BAlP2 (R3m), (11-20) facet, slab thickness = 8.8 Å; GGA-PBE; electron affinity 4.6 eV
Al2SeS, atomically thin sheet; revPBE+D3(BJ) (remark: doubtful); electron affinity 3.8 eV
BiSbTe3, atomically thin sheet; PBE+D3(BJ); electron affinity 4.2 eV
BaHfO2 (R3m), (11-20) facet, slab thickness = 5.5 Å; DFT-LDA; electron affinity 1.8 eV
PbSe, slab model of the (001) surface, t ≈ 9 Å, outermost Pb atoms replaced with Sr; MS2; electron affinity 2.7 eV
MgZnSe2 (R3m), (11-20) facet, slab thickness = 12.4 Å; GGA-PBE; electron affinity 3.9 eV
In3GaSe3S, atomically thin sheet; r2SCAN+rVV10 (remark: doubtful); electron affinity 4.0 eV
SrCaSi (Pnma), (100) surface, 8.1 Å film; GGA-PBE; electron affinity 2.0 eV
Na2Bi2S3Te (Cm), (010) facet, slab thickness = 4.2 Å; GGA-PBE; electron affinity 2.8 eV
brannerite-type ThTi2O6, (010) facet, slab thickness = 3.8 Å; r2SCAN meta-GGA; electron affinity 3.4 eV
Ge2SSe (P2_1/m), atomically thin sheet, 2 monolayers; DFT-LDA; electron affinity 3.9 eV
MoSeTe (P-3m1), atomically thin sheet, 1-layer; DFT-LDA (remark: doubtful); electron affinity 3.7 eV
chalcopyrite CuGaSe2 (I-42d), (110) facet, slab thickness = 5.9 Å; GGA-PBEsol; electron affinity 4.8 eV [experiment: CuGaSe2 (I-42d): electron affinity 4 eV]
RbSrCO3F (P-6m2), (11-20) surface, 13.2 Å film; r2SCAN meta-GGA; electron affinity 1.3 eV
ε-InSe (P-6m2), atomically thin sheet, 3 monolayers; HSE06@PBE; electron affinity 4.4 eV [experiment: InSe (layered, R3m): electron affinity 4.45 eV (few layers)]
SiSn (P-6m2), (0001) facet, film thickness: 7.0 Å, termination: H; RPBE; electron affinity 3.9 eV
CdZnSe2 (R3m), (11-20) facet, slab thickness = 4.1 Å; PBEsol+D3(BJ); electron affinity 3.4 eV
alpha-GeSe (Pnma), sheet, 4 layers; DFT-LDA; electron affinity 3.9 eV [experiment: GeSe (Pnma): electron affinity 4.27 eV (ionisation energy less the band gap)]
Pb2TeS (P4/mmm), (110) facet, slab thickness = 12.6 Å; TPSS; electron affinity 3.8 eV
stishovite (SiO2) (P4_2/mnm), (100) facet, slab thickness = 12.6 Å; HSE06@PBE; electron affinity 3.2 eV [experiment: SiO2 (phase not stated): electron affinity 0.9 eV]
SnSSe, atomically thin sheet; GGA-PBEsol (remark: doubtful); electron affinity 5.4 eV
MgZn2O3 (P3m1), (11-20) facet, slab thickness = 9.7 Å; GGA-PBEsol; electron affinity 4.1 eV
NaCl-type CsBr, (001) facet, slab thickness = 10.8 Å; r2SCAN meta-GGA; electron affinity 0.9 eV
SrCaSTe (R3m), (11-20) surface, 4.4 Å film; GGA-PBE; electron affinity 2.3 eV
beta-Si3N4, (0001) facet, slab thickness = 5.8 Å; DFT-LDA; electron affinity 4.1 eV [experiment: Si3N4 (amorphous): electron affinity 2.1 eV]
K2S (Fm-3m), (111) facet, slab thickness = 17.0 Å; GGA-PBEsol; electron affinity 1.1 eV
SnPtSe4 (C2/m), sheet, 2 layers; DFT-LDA; electron affinity 5.1 eV
GeSSe (P3m1), atomically thin sheet, 3 monolayers; HSE06 hybrid DFT (remark: doubtful: the step to a band edge, which was taken from another method's bands, may not hold here); electron affinity 5.4 eV
rutile TiO2 (P4_2/mnm), (001) facet, slab thickness = 5.8 Å; DFT-LDA; electron affinity 4.3 eV [experiment: TiO2 (rutile, P42/mnm): electron affinity 3.9 eV (approximate)]
WSTe (R3m), sheet, 1 layer; PBE+D3(BJ) (remark: doubtful); electron affinity 3.0 eV
GaAlB2N4 (P3m1), (11-20) surface, 5.8 Å film; RPBE; electron affinity 2.9 eV
B1 ZnO, (001) facet, slab thickness = 4.3 Å; GGA-PBEsol; electron affinity 4.4 eV [experiment: ZnO (P63mc): electron affinity 4.2 eV (approximate)]